DFT results

crystal, space group, case, functional, result, experiment
Fe3SSe2, P4/nmm, +1.6% (001) biaxial strain, rev-vdW-DF2, lattice parameter along the a axis 3.683 Å; c-axis lattice parameter 15.55 Å; crystal density 5.629 g cm⁻³; mean nearest-neighbour distance 2.234 Å; smallest first-neighbour distance of iron 2.162 Å; longest Fe bond length in the first coordination shell 2.605 Å, -
NbWV2O8 (niobium tungsten vanadium oxide), Cmm2, -, GGA-PBEsol, lattice parameter along the a axis 6.622 Å; lattice constant b 6.689 Å; c-axis lattice parameter 5.718 Å; crystal density 6.643 g cm⁻³; mean nearest-neighbour distance 1.937 Å; smallest first-neighbour distance of vanadium 1.899 Å, -
orthorhombic H2NNa, -, "ε_[001] = +3%, uniaxial", GGA-PBEsol, lattice parameter along the a axis 7.782 Å; lattice constant b 8.925 Å; c-axis lattice parameter 10.44 Å; crystal density 1.429 g cm⁻³; mean nearest-neighbour distance 1.381 Å; smallest first-neighbour distance of nitrogen 1.035 Å, "H2NNa (Fddd): a = 8.949, b = 10.456, c = 8.061 Å (on the paper's own axes); unstrained H2NNa (orthorhombic, Fddd): density 1.39 g/cm³"
TaW2MoSe8 (tantalum tungsten molybdenum selenide), Pmm2, -1% (010) biaxial strain, PBE+D3(BJ), lattice parameter along the a axis 3.284 Å; lattice constant b 12.70 Å; c-axis lattice parameter 5.695 Å; crystal density 8.921 g cm⁻³; mean nearest-neighbour distance 2.536 Å; smallest first-neighbour distance of selenium 2.530 Å, -
glaserite-type K3LuO8V2, -, -, PBE+U, lattice parameter along the a axis 5.944 Å; c-axis lattice parameter 7.647 Å, "a = 5.855, c = 7.578 Å (293 K, diffraction)"
bcc iron, -, -, GGA-PBE, lattice parameter along the a axis 2.830 Å; crystal density 8.186 g cm⁻³; mean nearest-neighbour distance 2.451 Å, "a = 2.86 Å, density 7.85 g/cm³ (bcc, 298 K)"
As2Ge2Te5, P-3m1, -2% (0001) biaxial strain, rev-vdW-DF2, lattice parameter along the a axis 4.070 Å; c-axis lattice parameter 17.03 Å; crystal density 6.342 g cm⁻³; mean nearest-neighbour distance 2.892 Å; smallest first-neighbour distance of tellurium 2.837 Å; longest Te bond length in the first coordination shell 3.014 Å, "unstrained As2Ge2Te5 (trigonal, P-3m1): a = 4.084, c = 17.01 Å, density 6.3 g/cm³ (X-ray density)"
Mg2N4SiSn, I-4, +4.5% (001) biaxial strain, GGA-PBEsol, lattice parameter along the a axis 4.923 Å; c-axis lattice parameter 8.185 Å; crystal density 4.209 g cm⁻³; mean nearest-neighbour distance 1.900 Å; smallest first-neighbour distance of silicon 1.772 Å; longest Si bond length in the first coordination shell 1.772 Å, -
VWO5 (vanadium tungsten oxide), Pmn21, +1.2% (001) biaxial strain, r²SCAN, lattice parameter along the a axis 3.844 Å; lattice constant b 3.961 Å; c-axis lattice parameter 12.04 Å; crystal density 5.700 g cm⁻³; mean nearest-neighbour distance 1.788 Å; smallest first-neighbour distance of tungsten 1.754 Å, -
Cs2PdI6 (cesium palladium iodide), Fm-3m, -, GGA-PBEsol, lattice parameter along the a axis 11.18 Å; crystal density 5.391 g cm⁻³; mean nearest-neighbour distance 2.968 Å, "a = 11.332 Å (single crystal, single-crystal X-ray diffraction)"
antimony telluride, Pnma, -, PBE+D3(BJ), lattice parameter along the a axis 12.49 Å; lattice constant b 4.217 Å; c-axis lattice parameter 12.02 Å; crystal density 6.573 g cm⁻³; mean nearest-neighbour distance 2.911 Å, "Sb2Te3 (tetradymite, R-3m): density 6.44 g/cm³"
GeSbScSe5Sn, P3m1, -, rVV10, lattice parameter along the a axis 4.074 Å; c-axis lattice parameter 16.43 Å; crystal density 5.296 g cm⁻³; mean nearest-neighbour distance 2.818 Å; smallest first-neighbour distance of germanium 2.807 Å; longest Ge bond length in the first coordination shell 2.967 Å, -
STaTe3W, P3m1, under 6 GPa, rev-vdW-DF2, lattice parameter along the a axis 3.373 Å; c-axis lattice parameter 13.12 Å; crystal density 10.01 g cm⁻³; mean nearest-neighbour distance 2.648 Å; smallest first-neighbour distance of sulfur 2.431 Å; longest S bond length in the first coordination shell 2.431 Å, -
Sc2AlN3 (scandium aluminum nitride), P-3m1, "ε_[0001] = +0.8%, uniaxial", GGA-PBEsol, lattice parameter along the a axis 3.074 Å; c-axis lattice parameter 7.545 Å; crystal density 4.274 g cm⁻³; mean nearest-neighbour distance 2.159 Å; smallest first-neighbour distance of aluminum 2.106 Å; longest Al bond length in the first coordination shell 2.106 Å, -
Ti3NiSi4 (titanium nickel silicide), Pm, -, GGA-PBEsol, lattice parameter along the a axis 4.939 Å; lattice constant b 3.870 Å; c-axis lattice parameter 5.906 Å; crystal density 4.751 g cm⁻³; mean nearest-neighbour distance 2.427 Å; β angle of the conventional unit cell 103.1 deg, -
Mn2O6SbY, R3, -, PBE+U, lattice parameter along the a axis 5.502 Å; c-axis lattice parameter 14.67 Å, -
Pt2Pd2GeSi, Pmmm, -, GGA-PBEsol, lattice parameter along the a axis 3.911 Å; lattice constant b 3.961 Å; c-axis lattice parameter 6.101 Å; crystal density 12.36 g cm⁻³; mean nearest-neighbour distance 2.462 Å, -
Mo4SSe5Te2, Pm, -1.5% uniaxial strain along [010], PBE+D3(BJ), lattice parameter along the a axis 5.751 Å; lattice constant b 3.261 Å; c-axis lattice parameter 12.90 Å; crystal density 7.313 g cm⁻³; mean nearest-neighbour distance 2.522 Å; smallest first-neighbour distance of selenium 2.521 Å, -
MgCu2-type Al2Ca, -, under 0.5 GPa, GGA-PBEsol, lattice parameter along the a axis 7.922 Å; crystal density 2.513 g cm⁻³; mean nearest-neighbour distance 2.962 Å; smallest first-neighbour distance of calcium 3.284 Å; longest Ca bond length in the first coordination shell 3.430 Å; change in cell volume -0.817 %, "Al2Ca (C15 (Cu2Mg type), Fd-3m) at ambient pressure: a = 8.04 Å (diffraction); Al2Ca (Fd-3m) at ambient pressure: density 2.405 g/cm³ (X-ray density)"
MoS2SnTe2, P3m1, -, rev-vdW-DF2, lattice parameter along the a axis 3.241 Å; c-axis lattice parameter 15.44 Å; crystal density 6.313 g cm⁻³; mean nearest-neighbour distance 2.839 Å, -
MnNiP (manganese nickel phosphide), Pnma, -, GGA-PBE, lattice parameter along the a axis 5.871 Å; lattice constant b 3.437 Å; c-axis lattice parameter 6.764 Å; crystal density 7.037 g cm⁻³; mean nearest-neighbour distance 2.241 Å, -
intermetallic NiCuAl2, P4/mmm, "ε_[001] = +3%, uniaxial", GGA-PBEsol, lattice parameter along the a axis 2.852 Å; c-axis lattice parameter 6.064 Å; crystal density 5.934 g cm⁻³; mean nearest-neighbour distance 2.501 Å; smallest first-neighbour distance of copper 2.568 Å; longest Cu bond length in the first coordination shell 3.032 Å, -
InGaSe2 (indium gallium selenide), P-6m2, +0.8% (0001) biaxial strain, r2SCAN+D3(BJ), lattice parameter along the a axis 3.912 Å; c-axis lattice parameter 16.50 Å; crystal density 5.202 g cm⁻³; mean nearest-neighbour distance 2.545 Å; smallest first-neighbour distance of gallium 2.435 Å; longest Ga bond length in the first coordination shell 2.505 Å, -
InAlN2 (indium aluminum nitride), P3m1, "ε_[0001] = -1.5%, uniaxial", GGA-PBEsol, lattice parameter along the a axis 3.318 Å; c-axis lattice parameter 5.360 Å; crystal density 5.519 g cm⁻³; mean nearest-neighbour distance 1.946 Å; smallest first-neighbour distance of indium 2.085 Å; longest In bond length in the first coordination shell 2.159 Å, -
RbAg4In6, P-6m2, at 4 GPa, r²SCAN, lattice parameter along the a axis 8.029 Å; c-axis lattice parameter 4.479 Å; crystal density 8.008 g cm⁻³; mean nearest-neighbour distance 2.893 Å; smallest first-neighbour distance of indium 2.809 Å; longest In bond length in the first coordination shell 3.565 Å, -
BrINi, R3m, -2% (0001) biaxial strain, rev-vdW-DF2, lattice parameter along the a axis 3.721 Å; c-axis lattice parameter 18.60 Å; crystal density 5.930 g cm⁻³; mean nearest-neighbour distance 2.596 Å; smallest first-neighbour distance of nickel 2.565 Å; longest Ni bond length in the first coordination shell 2.658 Å, -
Ba2TiSnO6 (barium titanium tin oxide), P4/mmm, +2% (001) biaxial strain, r²SCAN, lattice parameter along the a axis 4.156 Å; c-axis lattice parameter 8.012 Å; crystal density 6.447 g cm⁻³; mean nearest-neighbour distance 2.187 Å; smallest first-neighbour distance of oxygen 1.932 Å; longest O bond length in the first coordination shell 2.078 Å, -
SnGe (tin germanide), P63mc, "ε_[11-20] = +0.8%, uniaxial", GGA-PBE, lattice parameter along the a axis 4.388 Å; c-axis lattice parameter 7.186 Å; crystal density 5.275 g cm⁻³; mean nearest-neighbour distance 2.688 Å; smallest first-neighbour distance of germanium 2.688 Å; longest Ge bond length in the first coordination shell 2.702 Å, -
Ta6SnGe (tantalum tin germanide), Pm-3, -, GGA-PBEsol, lattice parameter along the a axis 5.194 Å; crystal density 15.13 g cm⁻³; mean nearest-neighbour distance 2.651 Å; smallest first-neighbour distance of germanium 2.897 Å; longest Ge bond length in the first coordination shell 2.897 Å, -
Ti2TaMoSe8 (titanium tantalum molybdenum selenide), Pmm2, +2.4% (010) biaxial strain, rev-vdW-DF2, lattice parameter along the a axis 3.508 Å; lattice constant b 12.55 Å; c-axis lattice parameter 6.086 Å; crystal density 6.223 g cm⁻³; mean nearest-neighbour distance 2.587 Å; smallest first-neighbour distance of selenium 2.584 Å, -
CdZnO2 (cadmium zinc oxide), P3m1, +0.75% (0001) biaxial strain, GGA-PBE, lattice parameter along the a axis 3.456 Å; c-axis lattice parameter 5.638 Å; crystal density 5.974 g cm⁻³; mean nearest-neighbour distance 2.048 Å; smallest first-neighbour distance of zinc 1.970 Å; longest Zn bond length in the first coordination shell 2.073 Å, -
GeO4Si, P2/c, +2% (001) biaxial strain, GGA-PBE, lattice parameter along the a axis 4.337 Å; lattice constant b 5.353 Å; c-axis lattice parameter 4.620 Å; crystal density 5.101 g cm⁻³; mean nearest-neighbour distance 1.805 Å; smallest first-neighbour distance of germanium 1.871 Å, -